Computed values

Within PET-MAD-S 1.6 (machine-learned potential), Mg3SeTe2 in Imm2, No. 44 (uniaxially strained by +3% along [100]) is found to have a strain energy per atom of 3.041 meV/atom and a uniaxial stress (tension positive) of 1.071 GPa. Within PET-OMat-S (machine-learned potential), Ni3Sn2In2 in C2/m is found to have a min. optical phonon freq. at Γ (imag. as negative) of 82.01 1/cm. Within DFT-PBE, ordered AuAlSe1.5Te0.5 in C2, No. 5 is found to have a mass density of 6.353 g/cm³, a mean nearest-neighbor separation of 2.493 Å, a lattice parameter a of 12.79 Å, a unit-cell parameter b of 6.067 Å, a c of 6.168 Å and a conventional unit cell angle β of 117.4 deg. In the lab, unstrained ZnO (P63mc) shows a bulk modulus of 143 GPa. ZnO in R-3m (on the lattice of NiO) was studied in PET-OMat-S (machine-learned potential), where its bulk modulus equals 227 GPa. C3SiSn6 in R3m, No. 160 was studied in vdW-DF2, where its formation energy equals 0.48 eV atom⁻¹. Within DFT-PBE, ordered KCl0.5Br0.5 in R-3m, No. 166 ((0001) in-plane biaxial strain of +1.5%) is found to have a min. optical phonon freq. at Γ (imag. as negative) of 77.10 1/cm. In the lab, MgGeN2 (Pna21) shows a band gap of 4.28 eV (film, optical transmittance). Within DFT-HSE06, magnesium germanium nitride in P3m1, No. 156 ((0001) in-plane biaxial strain of -0.5%) is found to have a calculated band-gap energy of 1.51 eV. Within r2SCAN0, GeSe6Sn2 in P-31m, No. 162 is found to have a calculated band-gap energy of 1.96 eV.